First-principles data

## AlIn2Se3 (P1), +3.6% uniaxial strain along [010], other dimensions held
SevenNet-0+D3(BJ) (machine-learned potential) results
strain energy: 7.730 meV per atom
σ (uniaxial, tension positive): 2.357 GPa

## CoPt3Ni4 (#44), +2% (100) biaxial strain, out-of-plane dimension fixed
EAM (force field) results
strain energy: 12.34 meV per atom
⟨σ∥⟩ (tension positive): 7.794 GPa

## As2SO2 (P1), P1 order with 67% unlike pairs
DD-RSH-CAM results
calculated bandgap energy: 4.8 eV

## C3H5N3O4 (#9), at 1.5 gigapascals
r2SCAN+D3(BJ) results
unit-cell edge length b: 17.03 angstrom
unit cell dimension c: 8.909 angstrom
mass per unit volume: 1.912 g/cm³
avg. NN distance rNN: 1.124 angstrom
minimum first-shell coordination distance d_min of H: 1.021 angstrom
maximum distance from H to its first-shell neighbors: 1.074 angstrom
experimental value: C3H5N3O4 (Cc): a = 3.622, b = 17.385, c = 9.026 Å (single crystal, 173 K, single-crystal X-ray diffraction, on the paper's own axes)

## C4H10N2O2 (#62), under biaxial strain of +1.6% in the (100) plane
HSE06+D3 results
length of lattice vector a: 9.243 angstrom
unit-cell edge length b: 9.403 angstrom
unit cell dimension c: 7.936 angstrom
mass per unit volume: 1.138 g/cm³
avg. NN distance rNN: 1.111 angstrom
minimum first-shell coordination distance d_min of O: 1.263 angstrom
experimental value: C4H10N2O2 (Pnma): a = 10.051, b = 9.213, c = 7.795 Å (293 K, diffraction, on the paper's own axes)

## CdHfF6 (#148), fixed CoHfF6 cell
PBEsol results
avg. NN distance rNN: 2.017 angstrom
mean Cd-site bond distance (CN = 6): 2.209 angstrom

## Ti6CSe2 (#12), under biaxial strain of -1.2% in the (001) plane
SevenNet-l3i5 (machine-learned potential) results
cell volume per atom: 15 Å3/atom

## TiZnSn (#194)
MACE-MPA-0 (machine-learned potential) results
remark: doubtful: the cell is unstable against strain in DFT
C11: 94.02 GPa
C12: 105.2 GPa
C13: 65.88 GPa
C33: 146.3 GPa
C44: 59.87 GPa

## BeSiN2 (P3m1)
r2SCAN results
mass per unit volume: 3.209 g/cm³
avg. NN distance rNN: 1.718 angstrom
length of lattice vector a: 2.878 angstrom
unit cell dimension c: 4.697 angstrom
shortest Be nearest-neighbor distance: 1.734 angstrom
experimental value: BeSiN2 (wurtzite, P63mc): density 3.12 g/cm³ (pycnometric)

## GeSe (germanium(II) selenide) (#194)
PET-OMat-S (machine-learned potential) results
cell volume per atom: 23 Å3/atom
experimental value: GeSe (Pnma): volume 22.57 Å³/atom (diffraction)

## BaCaCdAs2 (Cmc21)
rev-vdW-DF2 results
remark: doubtful: it includes the strain energy of another functional's geometry
E_f: -1.0 eV/atom

## ordered AlAs0.25Sb0.75 (#121)
PET-OMat-S (machine-learned potential) results
C44: 39.58 GPa
isotropic Poisson ratio (VRH): 0.254
empirically predicted hardness HV: 4.626 GPa
longitudinal sound velocity vl (polycrystalline): 4.819 km/s
isotropic aggregate VS: 2.766 km/s
Debye temperature from elastic constants: 299.8 K

## Pd2AuCuSn4 (P-3m1)
LDA (VWN) results
mean density of states in a window of roughly ±0.2 eV centred on EF: 0.366 states/eV per atom

## C28H30O2S2 (#2)
TASK results
calculated lowest direct bandgap: 1.085 eV

## UCo5Si3 (#123), under biaxial strain of +2.25% in the (001) plane
PBEsol results
out-of-plane strain ε⊥ for the (001) orientation: -4.983 %

## Mo3SiC (#63)
HSE06 results
mean density of states in a window of roughly ±0.2 eV centred on EF: 0.491 states/eV per atom

## NaSbSe2 (#166)
PBEsol results
mass per unit volume: 4.953 g/cm³
avg. NN distance rNN: 2.907 angstrom
length of lattice vector a: 4.089 angstrom
unit cell dimension c: 21.02 angstrom
mean Sb-site bond distance (CN = 6): 2.872 angstrom
experimental value: NaSbSe2 (β, NaCl type, high-temperature modification, Fm-3m): density 4.68 g/cm³ (directly measured, not X-ray density)

## NiCuAl2 (Imm2), +3% biaxial strain in the (001) plane, other dimensions held
AM05 results
mean density of states in a window of roughly ±0.2 eV centred on EF: 0.404 states/eV per atom
mean magnitude of the group velocity on the Fermi surface: 6.428 10⁵ m/s

## hexagonal molybdenum(IV) telluride
rev-vdW-DF2 results
cell volume per atom: 26 Å3/atom
experimental value: volume 24.96 Å³/atom (diffraction)

## 4H-zinc monosulfide (#186), under biaxial strain of +0.5% in the (11-20) plane
PET-MAD-S 1.6 (machine-learned potential) results
strain energy: 0.444 meV per atom
⟨σ∥⟩ (tension positive): 0.700 GPa

## Ti3Al7 (C2/m), -3.6% biaxial strain in the (001) plane
PET-OMAD-S (machine-learned potential) results
cell volume per atom: 15 Å3/atom

## Pb3YTe4 (#65)
PET-OMAD-S (machine-learned potential) results
remark: doubtful: it relaxed to a cell whose proportions differ from the given one's by over 8%
isotropic shear modulus μ (Hill approximation): 14.71 GPa
modulus of elasticity (Hill average): 39.20 GPa
isotropic Poisson ratio (VRH): 0.333
longitudinal sound velocity vl (polycrystalline): 2.746 km/s
isotropic aggregate VS: 1.374 km/s
Debye temperature from elastic constants: 143.8 K

## tetragonal CHN, at 1.5 gigapascals
LDA results
cell volume per atom: 10 Å3/atom

## Cs2Zn2AsP (#187)
TASK results
calculated bandgap energy: 1.4 eV